First-principles data

NbCoNiAl (F4̄3m), -1.5% isotropic strain within the (001) plane by DFT-PBEsol -> net magnetic moment μ 0.2 Bohr magnetons per atom
Mo4Co3Ni3 (P3m1) by optPBE-vdW -> net magnetic moment μ 0.5 Bohr magnetons per atom
LaNi4Co (Cmmm) by SOGGA -> net magnetic moment μ 0.4 Bohr magnetons per atom
TiMnCo₄Pb₂ (P4/nmm), fixed TiMnCo₄Sn₂ cell by AM05 -> net magnetic moment μ 0.9 Bohr magnetons per atom
TiCo₃ (R3̄m), fixed WCo₃ cell by DFT-r2SCAN (remark: doubtful) -> net magnetic moment μ 0.7 Bohr magnetons per atom
TaFe4Zn (F-43m) by TPSS -> net magnetic moment μ 1.0 Bohr magnetons per atom
LaEu2Al6Ge6 (P-31m) by PBEsol+U+SOC -> net magnetic moment μ 0.9 Bohr magnetons per atom
Sn2MnTe2F2 (P-4m2) by DFT-PBEsol -> net magnetic moment μ 0.0 Bohr magnetons per atom
LaNi₇O₁₂ (Im3̄) by BEEF-vdW -> net magnetic moment μ 0.2 Bohr magnetons per atom
Hf2SnV2S10 (P-3m1), on the lattice of Hf2SnV2Se10 by DFT-PBEsol -> net magnetic moment μ 0.1 Bohr magnetons per atom
Mg₂VO₃ (Immm), -2% axial strain in the [010] direction by PBEsol+SOC -> net magnetic moment μ 0.0 Bohr magnetons per atom
BaNpO3 (Pm-3m) by DFT-r2SCAN -> net magnetic moment μ 0.6 Bohr magnetons per atom
CsNpAgS₃ (Cmcm), +3.6% isotropic strain within the (001) plane by DFT-PBEsol -> net magnetic moment μ 0.5 Bohr magnetons per atom
InGaTi₅Sb₇ (R3m) by DFT-r2SCAN -> net magnetic moment μ 0.2 Bohr magnetons per atom
gadolinium niobate (C2/c), -2% axial strain in the [010] direction by DFT-PBEsol -> net magnetic moment μ 1.2 Bohr magnetons per atom
Co₂CuIn₂ (I4/mmm), +1.2% axial strain in the [100] direction by DFT-PBEsol -> net magnetic moment μ 0.6 Bohr magnetons per atom
Ir₇Co (Fm3̄m) by LDA (VWN) -> net magnetic moment μ 0.0 Bohr magnetons per atom
HfZr₃Co₄ (Pmmm) by SCAN (remark: doubtful) -> net magnetic moment μ 0.5 Bohr magnetons per atom
Y2CoMoO6 (R-3) by WC (remark: not the ground state) -> net magnetic moment μ 0.3 Bohr magnetons per atom
Mn₄PtPd₂Ni₃ (P4mm) by DFT-HSE06 (remark: doubtful: it relaxed to a cell whose proportions differ from the given one's by over 8%) -> net magnetic moment μ 2.1 Bohr magnetons per atom
FePd3Pt5 (Imm2), spins alternating (001) planes by DFT-PBEsol -> net magnetic moment μ 0.0 Bohr magnetons per atom
Hf₂FeIr₃ (Cmmm) by r2SCAN+rVV10 -> net magnetic moment μ 0.5 Bohr magnetons per atom
CoNi3 (P-6m2) by DFT-PBEsol -> net magnetic moment μ 0.9 Bohr magnetons per atom; vs expt.: CoNi3 (alloy, Fm-3m): saturation moment per atom = 0.9625 μB (magnetic induction)
FeIr₉Cu₂ (P4/mmm) by DFT-PBEsol (remark: doubtful) -> net magnetic moment μ 0.2 Bohr magnetons per atom
thallium cobalt trichloride (P6₃/mmc), parallel magnetic moments by DFT-HSE06 -> net magnetic moment μ 0.6 Bohr magnetons per atom
Cu6AlGaPtO8 (F-43m) by DFT-r2SCAN -> net magnetic moment μ 0.4 Bohr magnetons per atom
MnCr₃Ga₄ (P4/mmm) by DFT-r2SCAN -> net magnetic moment μ 1.4 Bohr magnetons per atom
cobalt niobate (C2/m) by PBE0 -> net magnetic moment μ 0.3 Bohr magnetons per atom
CdCr2GeO6 (R3), on the lattice of CdCr2SnO6 by WC -> net magnetic moment μ 0.6 Bohr magnetons per atom
Sr2MnBr6 (R-3), on the lattice of Ca2MnBr6 by rev-vdW-DF2 -> net magnetic moment μ 0.6 Bohr magnetons per atom
UAgSn (P6₃/mmc) by DFT-PBEsol -> net magnetic moment μ 0.9 Bohr magnetons per atom
Pt₆NiBi (P4/mmm) by PBEsol+SOC -> net magnetic moment μ 0.1 Bohr magnetons per atom